Calculated properties

Ga5AlN4P2 [No. 8] (under biaxial strain of -2% in the (001) plane) was studied in GGA-PBE, where its atomic volume equals 13.9 Å3/atom. Ti2TaCo3 [No. 123] was studied in SevenNet-l3i5 (machine-learned potential) (remark: without LO-TO splitting), where its maximum zone-center phonon frequency (no LO-TO splitting) equals 179 cm⁻¹. Hf4CN2 [No. 66] was studied in PET-OMat-S (machine-learned potential), where its compression modulus equals 217 GPa. Within rev-vdW-DF2, ScGe2SbTe5 [P3m1] is found to have an atomic volume of 29.1 Å3/atom. CuAu-ordered GaAlAs2 was studied in GW (G₀W₀@PBE), where its theoretical min. direct gap equals 1.346 eV. Within rVV10, B2NP [No. 164] is found to have a cell length a of 2.637 Å, a lattice parameter c of 14.57 Å, a ρ of 2.520 g cm⁻³ and a mean nearest-neighbour distance of 1.665 Å. YScAlN3 [No. 44] was studied in r²SCAN (remark: doubtful: it includes the strain energy of another functional's geometry), where its formation energy equals -1.68 eV/atom. Within rev-vdW-DF2, InGaN2 [R-3m] is found to have an atomic volume of 11.5 Å3/atom. CdHgSTe [No. 156] (under biaxial strain of +1.6% in the (0001) plane) was studied in GGA-PBEsol, where its frequency of the lowest Γ-point optical mode (negative values denote imaginary frequencies) equals 23.66 cm⁻¹. Zr3Cu [No. 221] (-1.5% strain along [111], no Poisson relaxation) was studied in GGA-PBE, where its density of electronic states g(E) within roughly 0.2 eV on either side of the Fermi level equals 1.238 states/eV per atom and its average band velocity magnitude at EF equals 2.906 10⁵ m/s. Within rigid-ion Morse (force field), Ba7CaSn8O24 [No. 221] is found to have an atomic volume of 13.9 Å3/atom. Within rev-vdW-DF2, Pb2ZnI6 [No. 156] is found to have an atomic volume of 38.6 Å3/atom. gold [No. 225] was studied in PET-OMat-S (machine-learned potential), where its atomic volume equals 17.9 Å3/atom. Experiment gives it a volume of 16.88 Å³/atom (293 K, diffraction). CoMo [No. 221] was studied in optB88-vdW, where its atomic volume equals 13.4 Å3/atom. Ta5HfN6 [No. 189] was studied in optB88-vdW, where its theoretical Eg equals 0.00 eV. CaTiO3 [P4mm] was studied in GGA-PBEsol, where its ρ equals 3.880 g cm⁻³, its mean nearest-neighbour distance equals 1.975 Å, its cell length a equals 3.812 Å and its ⟨d⟩ from the Ca site to its 8 NNs equals 2.575 Å. In experiments on CaTiO3 (orthorhombic phase II, Pnma), the density is 4.1 g/cm³ (298 K).